Simulation summary

1. Sc2NiGa, (110)-oriented slab, about 9 Å thick (on the ordered crystal's own axes), with Co for the outermost Ni: HISS WF 3.72 eV
2. Sc2Ti2Ge2N [I4/mmm], (100) surface, 10.0 Å film: r2SCAN+SOC WF 3.68 eV
3. Y2IrSi2 [P4/mbm], (100) surface, 6.4 Å film: r²SCAN WF 3.41 eV
4. germanium monosulfide [P3m1], two-dimensional (2D) nanosheet, 5 layers: rVV10 (remark: doubtful) WF 6.02 eV [lab value: GeS (Pnma): work function 5.32 eV (photoemission)]
5. CrIr5 [P4/mmm], (110) surface, 5.7 Å film: r²SCAN WF 5.21 eV
6. Ir8Cu [I4/mmm], (110) surface, 11.4 Å film: OFR2 WF 5.55 eV
7. ordered Mg0.5Zn0.5Zr2 [P4/mmm], (110) surface, 8.9 Å film: GGA-PBEsol WF 3.83 eV
8. Ta6Cr5Mn [Immm], (001) surface, 13.0 Å film: HISS WF 5.09 eV
9. SrMg3La2 [P4/mmm], (110) surface, 8.4 Å film: r²SCAN WF 3.14 eV
10. Ni5Ge [C2/m], (100) surface, 3.7 Å film: GGA-PBEsol WF 4.48 eV
11. TaW4 [I4/m], (100) surface, 7.1 Å film: HSE WF 4.43 eV
12. LaPdAgSn2 [P4/nmm], (100) surface, 9.1 Å film: HISS WF 4.20 eV
13. Ti3Mo5 [C2/m], (010) surface, 11.2 Å film: r²SCAN WF 4.59 eV
14. Ca2YAu2AgIn3 [Amm2], (010) surface, 6.8 Å film: r²SCAN WF 3.03 eV
15. La3Ga2Ge4, (001)-oriented slab, about 8 Å thick (on the ordered crystal's own axes), with In for the outermost Ga: GGA-PBEsol WF 4.20 eV
16. Zr6Ru5Pd [Immm], (001) surface, 13.8 Å film: GGA-PBEsol WF 4.15 eV
17. BaMnPF [P4/nmm], (100) surface, 5.9 Å film: r²SCAN WF 2.46 eV
18. Pd3Bi [Pmma], (100) surface, 7.0 Å film: HSE WF 4.62 eV
19. LiFePb2O6, (010) film, about 8 Å thick (on the ordered crystal's own axes), with Zr for the outermost Pb: GGA-PBEsol WF 5.00 eV
20. Ga5Ge [Cmmm], (010) surface, 17.9 Å film: GGA-PBEsol WF 4.27 eV
21. Au2Al [Fm-3m], (110) surface, 4.2 Å film: r²SCAN (remark: doubtful) WF 4.70 eV
22. BaAsF [Cmcm], (001) surface, 10.7 Å film: HSE (remark: doubtful) WF 2.84 eV
23. Zr2InN [Cmcm], (001) surface, 4.6 Å film: r²SCAN WF 3.43 eV
24. C40 tantalum disilicide [P6422], (11-20) surface, 5.6 Å film: GGA-PBEsol WF 4.26 eV [lab value: TaSi2 (P6222): work function 4.71 eV (298 K)]